Simulation summary

Formula & Space group & experiment & Theory & Bulk modulus of elasticity [GPa] \\
\hline
Pr$_2$Ir$_2$O$_7$ & Fd$\bar{3}$m & bulk modulus 181.2 GPa (pyrochlore, powder, 300 K, high-pressure synchrotron XRD) & DFT-r2SCAN & 206 \\
Ti$_5$NbC$_4$ & C2/m & - & DFT-r2SCAN & 191 \\
Ba$_7$In$_3$O$_2$ & Cmmm & - & DFT-r2SCAN & 32.7 \\
NiPt6Zn5 & Immm & - & DFT-r2SCAN & 197 \\
Mg$_2$Al$_2$Se$_4$S & P$\bar{3}$m1 & - & r2SCAN+rVV10 & 38.0 \\
La$_2$Zn$_3$In & Fmmm & - & DFT-r2SCAN & 55.2 \\
La$_6$C$_2$N & C2/m & - & r2SCAN+rVV10 & 35.5 \\
C10H8CdN2O4S & P-421m & - & r2SCAN+rVV10 & 37.3 \\
silicon oxide phosphate (Si$_5$O(PO$_4$)$_6$) & R$\bar{3}$ & - & DFT-r2SCAN & 85.8 \\
CaY2Te2Se2 & P2/m & - & r2SCAN+rVV10 & 40.7 \\
Ge(SeO3)2 & P21/c & - & DFT-r2SCAN & 38.6 \\
PdTa$_4$S$_8$ & P6$_3$/mmc & - & DFT-r2SCAN & 72.2 \\